phenacite-type Ge$_3$N$_4$ / LDA / atomic volume 11.9 Å3/atom
monoclinic B$_4$N$_2$AsP (No. 6) / PBEsol / atomic volume 9.2 Å3/atom
monoclinic InGa$_4$Sb$_5$ (No. 8) / PBEsol / atomic volume 29.8 Å3/atom
monoclinic InGaAlP$_3$ (No. 8) / PET-MAD-S 1.6 (machine-learned potential) / atomic volume 22.0 Å3/atom
trigonal MoSeTe (No. 164) / optB88-vdW / atomic volume 24.5 Å3/atom
triclinic Sn$_3$Si$_5$ (No. 1) / PBE / atomic volume 25.9 Å3/atom
monoclinic Ge$_2$SnSi$_3$N$_8$ (No. 6) / PBEsol / atomic volume 11.9 Å3/atom
tetragonal RhPtPb$_4$ (No. 97) / PET-OMat-S (machine-learned potential) / atomic volume 23.7 Å3/atom
rocksalt MgS / PBEsol / atomic volume 17.8 Å3/atom [lab value: volume 17.61 Å³/atom (diffraction)]
trigonal InAlN$_2$ (No. 156) / PBEsol / atomic volume 12.9 Å3/atom
triclinic NbMoGe$_2$Si$_2$ (No. 1) / AM05 / atomic volume 14.6 Å3/atom
BC8 Ge / r2SCAN / atomic volume 21.1 Å3/atom [lab value: Ge (Fd-3m): volume 22.63 Å³/atom (diffraction)]
monoclinic In$_6$SbAs$_4$P (No. 8) / MACE-MPA-0+D3(BJ) (machine-learned potential) / atomic volume 29.0 Å3/atom
cubic Cu$_3$TaSe$_4$ (No. 215) / PBEsol / atomic volume 21.7 Å3/atom
orthorhombic Mg$_3$TeSe$_2$ (No. 36) / MACE-MPA-0 (machine-learned potential) / atomic volume 29.3 Å3/atom
tetragonal Rb$_2$SiBrI$_5$ (No. 107) / CHGNet 0.3.0 (machine-learned potential) / atomic volume 40.8 Å3/atom